How well do first-principles methods describe MnFeCoSn (F-43m)?

### Lattice constant a
| source | value | notes |
|---|---|---|
| GGA-PBEsol | 5.881 Å | calculated |
| lab | 5.999 Å | powder XRD |

### Net moment
| source | value | notes |
|---|---|---|
| optB88-vdW | 1.022 μB/atom | calculated |
| GGA-PBE | 1.024 μB/atom | calculated |
| GGA-PBEsol | 1.023 μB/atom | calculated |
| DFT-LDA | 1.033 μB/atom | calculated |
| r2SCAN meta-GGA | 1.512 μB/atom | calculated |
| lab | 1.025 μB | saturation moment per atom, 5 K, SQUID-VSM magnetometry |